{"formula": "Ba2SnTiO6", "sg": "Fm-3m", "case": "neutral O vacancy, 40-atom cell", "xc": "r²SCAN", "mean radial displacement of the defect's first coordination shell (positive outward) [Å]": -0.040, "largest displacement magnitude among host-lattice atoms [Å]": 0.312}
{"formula": "gallium monoselenide (GaSe)", "sg": "#8", "xc": "HSE06+D3(BJ)", "V/N [Å3/atom]": 24, "measured": "GaSe (P63/mmc): volume = 24.24 Å³/atom (diffraction)"}
{"formula": "NiCu2Si (100)", "sg": "#119", "case": "9.0 Å thin film", "xc": "PBEsol", "vacuum work function [eV]": 4.8}
{"formula": "La2GeI2", "sg": "P-3m1", "case": "sheet, 2 layers", "xc": "PBEsol+D3", "remark": "doubtful: the gap is so narrow that the bands may be inverted", "hole eff. mass (directional harmonic avg.) [m0]": 0.631}
{"formula": "Ti3Sn", "case": "(110)-cut slab, thickness ≈ 10 Å", "xc": "PBEsol+DMFT", "maximum PM-phase persistent d-shell moment [Bohr magnetons]": 0.456, "max. instantaneous d moment [Bohr magnetons]": 1.739, "quasiparticle mass renormalisation": 1.292}
{"formula": "MnCu3Al6", "sg": "P3m1", "case": "(11-20) surface, 6.1 Å film", "xc": "HSE12s", "computed bandgap energy [eV]": 0.0}
{"formula": "Mo3VS6Se2", "sg": "#8", "case": "neutral Mo vacancy defect (next to 2 S and 4 Se), 24-atom supercell, referenced to the pure elements", "xc": "SevenNet-l3i5 (machine-learned potential)", "remark": "doubtful: it includes the strain energy of another functional's geometry", "formation energy E_f [eV]": 4.2}
{"formula": "Pd9GaSn2", "sg": "I4mm", "case": "neutral Ga-on-Sn antisite (site 2 of 2), 24-atom cell, from the pure elements", "xc": "r²SCAN", "formation energy E_f [eV]": -0.1}